Simulation summary

| Formula | Symmetry | Case | measured | Method | Remark | Result |
|---|---|---|---|---|---|---|
| intermetallic WCo2 | C2/m | at 12 GPa | - | hybrid DFT (HSE06) | - | atomic volume 11.3 Å³/atom |
| AgAlS2 | Amm2 | - | AgAlS2 (chalcopyrite, I-42d): band gap 3.13 eV | hybrid DFT (HSE06) | - | calculated E_g (direct) 1.102 eV |
| Hf3WSi2C6 | P3m1 | - | - | BEEF-vdW | - | enthalpy of formation 0.03 eV/atom |
| intermetallic CrRu2Ir6 | C2/m | - | - | r²SCAN+rVV10 | - | average DOS within approximately ±0.2 eV of the Fermi level 0.861 states/eV per atom |
| C6H6N2O5 | P21/c | at 2 GPa | - | r²SCAN+D3(BJ) | - | calculated E_g (direct) 2.854 eV |
| SnSb2O6 | P-31m | - | - | DFT-PBEsol | - | atomic volume 14.3 Å³/atom |
| Fe2Co4Si3Ge | Pmm2 | +2% uniaxial strain along [001] | - | PET-OMat-S (machine-learned potential) | - | atomic volume 12.2 Å³/atom |
| tantalum tin selenide Ta2Sn3Se10 | P-3m1 | - | - | r²SCAN+D3(BJ) | - | average DOS within approximately ±0.4 eV of the Fermi level 0.275 states/eV per atom |
| intermetallic WNb | R-3m | - | - | AM05 | doubtful: it includes the strain energy of another functional's geometry | energy difference ΔE with respect to the Cmme phase 478.5 meV atom⁻¹ |
| NaCl-type CdTe | - | -0.75% biaxial strain in the (110) plane | - | MS-B86bl | - | average DOS within approximately ±0.2 eV of the Fermi level 0.456 states/eV per atom; mean Fermi velocity ⟨v_F⟩ 5.624 10⁵ m/s; strain energy 0.909 meV atom⁻¹; ⟨σ_∥⟩ (tension positive) -0.585 GPa |
| palladium platinum silicide Pd2Pt6Si | Immm | -1% uniaxial strain along [010] | - | DFT (r2SCAN) | - | average DOS within approximately ±0.2 eV of the Fermi level 0.978 states/eV per atom; strain energy 1.040 meV atom⁻¹; tension-positive uniaxial stress -2.394 GPa |
| CF4 phase II | - | at 1 GPa | - | DD-r²SCANH | - | calculated electronic band gap 17.29 eV |
| Fe4AuGeC2 | P-6m2 | - | - | DFT-PBEsol | - | transverse sound velocity v_t of the polycrystalline aggregate 2.468 km s⁻¹; θ_D^el 375.5 K |
| calcium manganese oxide Ca2MnO3 | Immm | +1.2% uniaxial strain along [010] | - | DFT (r2SCAN) | - | lattice constant a 3.290 Å; lattice parameter b 4.775 Å; lattice parameter c 9.848 Å; theoretical density 3.930 g/cm³; avg. NN distance r_NN 2.285 Å; min. O–1NN distance 2.256 Å |
| intermetallic Mn2SnPb3 | Fmm2 | +2.4% biaxial strain in the (001) plane | - | PET-OMat-S (machine-learned potential) | - | strain energy 6.689 meV atom⁻¹; ⟨σ_∥⟩ (tension positive) 1.781 GPa |
| Sb3Ga3N5As | P3m1 | - | - | r²SCAN+D3(BJ) | - | atomic volume 17.4 Å³/atom |
| niobium tungsten nickel germanide NbW3Ni4Ge4 | Pm | - | - | HSE03+SOC | - | average DOS within approximately ±0.4 eV of the Fermi level 0.326 states/eV per atom |
| CH3N3O2Se | P-1 | at 6 GPa | - | PET-OMat-S+D3(BJ) (machine-learned potential) | - | frequency of the lowest Γ-point optical mode (negative values denote imaginary frequencies) 73.23 1/cm |
| calcium indium tin oxide CaIn2SnO6 | R-3 | - | - | r²SCAN+rVV10 | doubtful | m_h* (harmonic average over directions) 1.779 m_e |
| intermetallic Sc3TiPd12 | P-3m1 | - | - | DFT-PBEsol | - | calculated electronic band gap 0.00 eV |
| lanthanum iridium arsenide LaIrAs | I4_1md | -3% uniaxial strain along [100] | - | LAK | doubtful: the average over energy may be far from the value at the Fermi level itself, and can even change the other way | average DOS within approximately ±0.2 eV of the Fermi level 0.504 states/eV per atom |
| intermetallic MnGaSn | I4/mmm | spins ferromagnetic | - | DFT-PBEsol | - | magnetic moment per atom 0.71 μB/atom |
| intermetallic GaAg3 | P6_3/mmc | - | - | DFT-PBEsol | - | enthalpy of formation -0.04 eV/atom |
| platinum nickel silicide Pt2NiSi | Fmmm | - | - | DFT (r2SCAN) | - | atomic volume 13.3 Å³/atom |
| C14 TaCo2 | P6_3/mmc | +4.5% uniaxial strain along [11-20], other dimensions held | - | DFT (r2SCAN) | - | avg. NN distance r_NN 2.499 Å; min. Co–1NN distance 2.371 Å; first-shell Co bond distance (max.) 2.464 Å |
| intermetallic Ni2CoAl3 | P3m1 | - | - | r²SCAN+rVV10 | - | average DOS within approximately ±0.2 eV of the Fermi level 0.605 states/eV per atom; spin polarization near the Fermi level -34.21 %; highest spin moment of any atom 1.700 μB |
| Sc5AsSe4 | Immm | - | - | MACE-MPA-0 (machine-learned potential) | - | frequency of the lowest Γ-point optical mode (negative values denote imaginary frequencies) 53.26 1/cm |
| intermetallic VFePdNi | P2/m | on the lattice of MnFePdNi | - | PBEsol+SOC | - | magnetic moment per atom 0.60 μB/atom |
| cesium potassium iodide CsK2I3 | P-3m1 | - | - | hybrid DFT (HSE06) | - | C33 14.82 GPa; C44 7.95 GPa; Hill-averaged Poisson ratio 0.278; isotropic aggregate V_P 2.282 km s⁻¹; transverse sound velocity v_t of the polycrystalline aggregate 1.265 km s⁻¹; θ_D^el 113.9 K |
| argutite (GeO2) | - | -0.5% uniaxial strain along [100] | unstrained GeO2 (P42/mnm): electronic permittivity 4.1 (in the basal plane); unstrained GeO2 (tetragonal, rutile, P42/mnm): refractive index 2.05 | DFT-PBEsol | - | frequency of the lowest Γ-point optical mode (negative values denote imaginary frequencies) 151.2 1/cm; average ε_∞ 4.399; long-wavelength refractive index n_∞ averaged over polarisation directions 2.097 |
| intermetallic TaNb2Mo2W6 | Cm | -1% biaxial strain in the (100) plane | - | HSE03 | - | average DOS within approximately ±0.4 eV of the Fermi level 0.379 states/eV per atom |
| magnesium vanadium bromide MgVBr6 | R-3 | -3% biaxial strain in the (0001) plane | - | DFT-PBEsol | - | atomic volume 24.3 Å³/atom |